[hybrid DFT (HSE06)] K2MgSiTeSe3 in Cm, monoclinic: effective mass of electrons = 0.46 m_0
[hybrid DFT (HSE06)] AuCa2O2I in R-3m, rhombohedral, +0.75% biaxial strain in the (10-10) plane: calculated VBM–CBM gap = 2.82 eV
[LAK] RuSe2 (ruthenium selenide) in P4_2/mnm, tetragonal: cell volume per atom = 21.3 A^3/atom; vs experiment: RuSe2 (Pa-3): volume 17.41 Å³/atom (diffraction)
[PET-OMat-S (machine-learned potential)] Mo4Ir in I4/m: Hill-averaged shear modulus G_H = 78.27 GPa, Hill-averaged Young's modulus = 213.1 GPa, C11 = 376.8 GPa, C12 = 161.0 GPa, C13 = 237.5 GPa, C33 = 280.8 GPa
[DFT (r2SCAN)] Hf6CoGa2 intermetallic in P-62m, hexagonal, at 16 GPa: average DOS within approximately ±0.2 eV of the Fermi level = 0.944 states/eV per atom
[CHGNet 0.3.0 (machine-learned potential)] Ni5CrC2N2 in Cm, monoclinic: cell volume per atom = 9.0 A^3/atom
[hybrid DFT (HSE06)] VCo3B2 (vanadium cobalt boride) in P6/mmm, hexagonal: average DOS within approximately ±0.2 eV of the Fermi level = 0.412 states/eV per atom
[DFT (PBEsol)] CoPt3Ni3 in Imm2, on the lattice of CoAu3Ni3: net magnetic moment μ = 0.72 μ_B/atom
[PET-OMat-S (machine-learned potential)] AuAgS4 (gold silver sulfide) in P2/c, monoclinic, +3% biaxial strain in the (001) plane, other dimensions held: strain energy = 8.053 meV per atom, half-trace of the in-plane stress tensor (compression negative) = 1.830 GPa
[hybrid DFT (HSE06)] CdCaPH in P6_3mc, hexagonal, on the lattice of CaMgPH: calculated minimum vertical band gap = 2.516 eV
[DFT (r2SCAN)] Y3CuO (yttrium copper oxide) in P4/mbm, tetragonal: a = 6.514 Å, unit-cell parameter c = 4.802 Å, ρ_calc = 5.643 g cm⁻³, mean nearest-neighbour distance = 2.496 Å
[PET-MAD-S 1.6 (machine-learned potential)] CaAs in F-43m: E_f = -0.45 eV/atom